[SevenNet-0 (machine-learned potential)] SnMo₂TiTe₈ in C2/m: isotropic shear modulus μ (Hill approximation) = 5.30 GPa, polycrystalline Young's modulus (Hill) = 14.48 GPa
[MACE-MPA-0 (machine-learned potential)] Ni₃Rh₃Mn₂ in P4̄m2: isotropic shear modulus μ (Hill approximation) = 98.98 GPa, polycrystalline Young's modulus (Hill) = 253.7 GPa, stiffness matrix element C11 = 282.3 GPa, stiffness matrix element C12 = 156.6 GPa, stiffness matrix element C13 = 145.5 GPa, stiffness matrix element C33 = 282.6 GPa
[MACE-MPA-0 (machine-learned potential)] Hf (hafnium metal) in Fm3̄m: isotropic shear modulus μ (Hill approximation) = 30.42 GPa, polycrystalline Young's modulus (Hill) = 83.57 GPa, stiffness matrix element C11 = 133.3 GPa, stiffness matrix element C12 = 98.57 GPa, stiffness matrix element C44 = 44.27 GPa, Poisson's ratio (Voigt–Reuss–Hill average) = 0.373; vs experimental value: Hf (alpha, hcp, P63/mmc): Young's modulus 137 GPa (293 K); Hf (hcp, P63/mmc): shear modulus 56 GPa, Poisson's ratio 0.289
[MACE-MPA-0 (machine-learned potential)] ZnCoO₂ in P6̄m2: isotropic shear modulus μ (Hill approximation) = 38.84 GPa, polycrystalline Young's modulus (Hill) = 105.0 GPa, stiffness matrix element C11 = 197.0 GPa, stiffness matrix element C12 = 143.6 GPa, stiffness matrix element C13 = 77.79 GPa, stiffness matrix element C33 = 130.9 GPa
[SevenNet-l3i5+D3(BJ) (machine-learned potential)] HfNa₃F₈ in Cmcm: isotropic shear modulus μ (Hill approximation) = 13.51 GPa, polycrystalline Young's modulus (Hill) = 35.16 GPa, Poisson's ratio (Voigt–Reuss–Hill average) = 0.301, polycrystalline P-wave velocity = 3.620 km s⁻¹, polycrystalline transverse sound velocity = 1.931 km s⁻¹, Debye temperature (elastic) = 259.0 K
[DFT-PBEsol] Al₃P₂Sb in P3m1: isotropic shear modulus μ (Hill approximation) = 37.24 GPa, polycrystalline Young's modulus (Hill) = 95.15 GPa, stiffness matrix element C11 = 126.0 GPa, stiffness matrix element C12 = 45.24 GPa, stiffness matrix element C13 = 39.12 GPa, stiffness matrix element C33 = 142.9 GPa
[DFT-PBE] gallium(III) antimonide-I: isotropic shear modulus μ (Hill approximation) = 28.22 GPa, polycrystalline Young's modulus (Hill) = 69.97 GPa, stiffness matrix element C11 = 71.66 GPa, stiffness matrix element C12 = 31.34 GPa, stiffness matrix element C44 = 35.36 GPa, Poisson's ratio (Voigt–Reuss–Hill average) = 0.240; vs experimental value: shear modulus 34.2 GPa (isotropic average of measured elastic constants), Young's modulus 88 GPa (zincblende, isotropic polycrystal average), C11 90.89 GPa (zinc blende), C12 40.33 GPa (cubic, single crystal, 298 K), C44 43.2 GPa (ZnS type, single crystal, adiabatic), Poisson's ratio 0.31 (zincblende)
[MACE-MPA-0 (machine-learned potential)] Cd3Mn2Te5 in R-3m (remark: not the ground state): isotropic shear modulus μ (Hill approximation) = 13.35 GPa, polycrystalline Young's modulus (Hill) = 36.36 GPa, stiffness matrix element C11 = 67.66 GPa, stiffness matrix element C12 = 32.22 GPa, stiffness matrix element C13 = 31.77 GPa, stiffness matrix element C33 = 68.73 GPa